1. WLiS2 in P21/m: r²SCAN net magnetization 0.0 μB/atom
2. Rb3Mn2F7 in I4/mmm: r2SCAN+U+rVV10 maximum local moment m_max 4.23 μB, magnetization 0.00 T, energy change from FM to the most stable non-FM ordering -27 meV per magnetic atom
3. TiRu2Si in Fm-3m: HSE06 calculated energy band gap 0.7 eV; vs expt.: band gap = 0.24 eV (polycrystal)
4. PdTh2 in I4/mcm: r²SCAN cell volume per atom 27 Å³ per atom; vs expt.: volume = 26.55 Å³/atom (diffraction)
5. CuNaSe in F-43m: HSE06 cell volume per atom 19 Å³ per atom; vs expt.: CuNaSe (P4/nmm): volume = 19.11 Å³/atom (diffraction)
6. CuLiTe in P4/nmm: HSE06 ΔEf -0.7 eV atom⁻¹
7. LaCeNi2P2 in P-3m1: r²SCAN net magnetization 0.2 μB/atom
8. Au2CaSrGe2 in P-6m2: r²SCAN ΔEf -0.8 eV atom⁻¹
9. Ni2La2BaO7 in I4/mmm: r2SCAN+rVV10 (remark: the magnetic order is undecided) net magnetization 0.2 μB/atom
10. LiSiB in F-43m: HSE06 calculated energy band gap 1.6 eV
11. Mn4CaO5 in R-3m: r2SCAN+U density 4.92 g/cm³, decomposition energy (negative if stable) 17 meV atom⁻¹
12. Cu2YSi2 in I4/mmm: r²SCAN ΔEf -0.6 eV atom⁻¹
13. Mn2BeO4 in I41/amd: r2SCAN+U cell volume per atom 9 Å³ per atom
14. Al2Ti2ZrHf in P-6m2: r²SCAN net magnetization 0.0 μB/atom
15. Cu2B6S3 in F4132, no spin: r2SCANh ΔEf -0.2 eV atom⁻¹
16. NbO2 in P63/mmc: r²SCAN cell volume per atom 13 Å³ per atom; vs expt.: NbO2 (I41/a): volume = 11.69 Å³/atom (diffraction)
17. Nb2Se in P4/nmm: r2SCAN+rVV10 ΔEf -0.6 eV atom⁻¹
18. CsSnBrCl2 in P4/mmm: DD-r2SCANH with spin-orbit coupling difference between the lowest direct and fundamental band gaps (E_dir − Eg) in DD-r2SCANH 0.00 eV
19. Pb2O3 in R-3: r²SCAN ΔEf -1.1 eV atom⁻¹; vs expt.: Pb2O3 (P21/c): formation enthalpy = -491.7 kJ/mol (298 K)
20. AsSeS in P3121: HSE06 calculated energy band gap 2.6 eV
21. LuOBr in Pmmn: HSE06 calculated direct band gap 5.78 eV
22. LaPtSi3 in I4mm: r²SCAN density 7.56 g/cm³, decomposition energy (negative if stable) -1 meV atom⁻¹, cohesive energy per atom 5.61 eV atom⁻¹, density of states at the Fermi level 0.25 per eV per atom
23. Li9Al in R-3m: GGA-PBE density 0.80 g/cm³, decomposition energy (negative if stable) 11 meV atom⁻¹, cohesive energy per atom 1.83 eV atom⁻¹, density of states at the Fermi level 0.47 per eV per atom
24. chalcopyrite AlCuS2 in I-42d: r2SCAN+rVV10 cell volume per atom 18 Å³ per atom; vs expt.: volume = 18.38 Å³/atom (diffraction)
25. NbLi6NaO6 in R-3m: HSE06 calculated direct band gap 5.36 eV
26. Bi2Sr2O4Te in I41/amd: r2SCAN+rVV10 calculated energy band gap 1.7 eV
27. Fe4TaHf in F-43m, double counting: fixed, kelvin: 600: PBEsol+DMFT at 600 K with a fixed double counting, paramagnetic Eg (DMFT, paramagnetic) 0.0 eV, ratio of the DMFT effective mass to the band mass 2.0, DMFT electronic specific heat coefficient per formula unit 59.2 mJ/(mol K²), largest long-time local moment (z component, paramagnetic DMFT) 0.8 μB, largest instantaneous local magnetic moment along one axis from DMFT 1.99 μB
28. WVRa2O6 in Fm-3m: r2SCAN+U density 9.29 g/cm³, decomposition energy (negative if stable) 30 meV atom⁻¹
29. Cu3ZnO6H6Cl2 in P-3m1: r2SCAN+rVV10 density 3.72 g/cm³, decomposition energy (negative if stable) 6 meV atom⁻¹, cohesive energy per atom 3.71 eV atom⁻¹
30. Be2Ru3Lu in P6/mmm: r²SCAN cell volume per atom 14 Å³ per atom
31. Cs2SrF4 in I4/mmm, compare: mixture: RPBE RPBE equilibrium volume 26.90 Å³ per atom, RPBE enthalpy of formation ΔHf at 0 K -3.101 eV atom⁻¹
32. NiLaSrO4 in I4mm: r2SCAN+rVV10 cell volume per atom 13 Å³ per atom